First-principles data

* rearranged F-containing amorphous HfO2 after adsorption of 3.3 HF/nm², removal of one surface atom as HfF4(g), 1.20 nm² surface cell: RPBE//r2SCAN+rVV10 (remark: not checked against measurements; a rebuilt layer, which a real surface needn't reach; an upper bound; one patch of a glass that a learned potential made) energy cost of removal at the easiest site found, with any ligands abstracted from the surface 2.05 eV
* N adatom on Si-terminated CoSi2(111): optB88-vdW//rev-vdW-DF2 (remark: the same calculation in rev-vdW-DF2 missed its lab check; the surface itself rearranges) E_form using NH3 gas and H2 gas as references 1.15 eV
* polar orthorhombic (Pca21) HfO2 with Ni on 6.25% of the cation sites and compensating vacancies on 3.12% of the O sites, cell relaxed to zero stress, single Hf30Ni2O62 SQS, all units switched together through Pbcm, oxygen penetrating the cation planes: r2SCAN+rVV10 transition-state volume per cation 32.58 Å3, calculated Eg (at the transition state) 2.13 eV
* a-InGaZnO4 obtained at a quenching rate of 270 K ps⁻¹, O atom (bonded to 1 In, 1 Ga and 2 Zn; 2.62 Å from the defect) at interstitial H (charge -1; as H on metal; nearest metals Zn at 1.7 Å, Zn at 1.7 Å, Zn at 2.4 Å, Zn at 2.5 Å and Zn at 3.0 Å): DFT-r2SCAN (remark: not checked against measurements; a learned potential made the glass; usually not the lowest form at this charge; without the cell's charged background, about 0.2 eV higher per unit of positive charge; with the core hole its sign may differ) initial-state ΔBE(O 1s) vs. the O mean in the defect-free film 0.02 eV, O 1s binding energy shift without final-state effects, relative to the same atom in the absence of the defect -0.55 eV
* transition state in the aqueous cleavage of the W-O bond of WO2(OH)-OWO2OH (a cluster model of WO3) by OH⁻, 1 further explicit water, etchant at 1 mol/L, hydrolysis; at this point: W-O breaks: ωB97M-V/SMD//B3LYP-D4 WBI(W–O_leaving) 0.06, net atomic charge of the tungsten centre from intrinsic atomic orbitals 2.13 e, charge of the departing O atom in the intrinsic atomic orbital basis -0.84 e
* rock-salt TaC (Fm-3m): rev-vdW-DF2 cell volume per atom 11.1 Å³/atom; vs experiment: volume 11.04 Å³/atom (diffraction)
* Mg-doped GaN (P63mc, 1.39% of Ga sites substituted, 6.1×10²⁰ cm⁻³), periodic dopants in charge state q = 0, undoped lattice parameters from r2SCAN, w/o SOC: TASK on r2SCAN geometries (remark: not checked against measurements) M_rms·V_cell for dopant scattering of holes (q = 0.40 Å⁻¹, states 0.08 eV from Ev) 46 eV Å³
* tetragonal GeO2, Ge-site Sb: DD-RSH-CAM nearest-neighbour Sb–O distance, charge state +1 1.94 angstrom, distance of the Sb atom from the lattice site, charge +1 0.00 angstrom
* amorphous Si3N4 with 4.3 NH2 and 4.3 NH per nm², reaction Co(CO)3(NO) → Co(CO)2(NO)* + CO, 1.16 nm² cell: optB88-vdW//r2SCAN+rVV10 (remark: r2SCAN+rVV10 missed its lab check on barriers; its edge-sharing tetrahedra may be unusually reactive; one patch of a glass that a learned potential made; the slab has a lower form) ETS − E(separated reactants) 0.39 eV
* gaseous Ge(OAc), name: (acetato)germanium: ωB97M-V//ωB97X-D3(BJ) (remark: not checked against measurements) adiabatic electron affinity (anion optimises to a rearranged structure) 0.67 eV
* V_O defect in amorphous In-Ga-Zn oxide, In/Ga/Zn = 2/3/1, 32 sampled electron trap sites, EF at the CBM: HISS (remark: a learned potential made the glass; not checked against measurements) fraction of sites where charge state 0 has the lowest formation energy 69 %, fraction of sites where charge state +2 has the lowest formation energy 31 %
* decomposition of adsorbed CH3OH to adsorbed CH3 and OH over the Mo/N-terminated (001) surface of β-Mo2N: RPBE//rev-vdW-DF2 activation energy (Ea) relative to the adsorbed reactant state 1.40 eV, apparent activation energy relative to the gas-phase reactant 1.07 eV
* silicon adatom on a (001)-oriented, Si/Zr-terminated surface of CrB-structure ZrSi, unreconstructed surface: DFT-r2SCAN (remark: not checked against measurements; this ideal face wouldn't be stable in equilibrium) effective energy of formation at 300 °C with respect to the bulk stoichiometric crystal -0.60 eV
* non-crystalline In–Ga–Zn oxide with [In]:[Ga]:[Zn] = 1:1:4, Ga atom (bonded to 5 O at 1.84 to 2.01 Å), pristine structure from quench run 2: DFT-r2SCAN (remark: such values missed their lab check; a learned potential made the glass) C_Q(⁷¹Ga) 18.3 MHz, electric-field-gradient (EFG) asymmetry η 0.39
* aqueous conversion of [Pb(C6H5N3)(H2O)4]²⁺ (roughly square pyramidal, singlet, ligand bound by 1 ring N, protonated at ring N) to [Pb(C6H5N3)(H2O)3]²⁺ (seesaw, singlet, ligand bound by 1 ring N, protonated at ring N), balanced by liquid water; ligand, in any protonation state: benzotriazole: ωB97M-V/SMD//B3LYP-D4 with no outer waters (remark: not checked against measurements) standard Gibbs energy difference (products − reactants) at 25 °C 0.7 kJ/mol
* Cl-atom loss on electron ionization of gaseous HfHCl (products: HfH⁺ + Cl + 2 e⁻): B2GP-PLYP-D3(BJ)//ωB97X-D3(BJ) (remark: not checked against measurements) thermochemical onset at 0 K 11.96 eV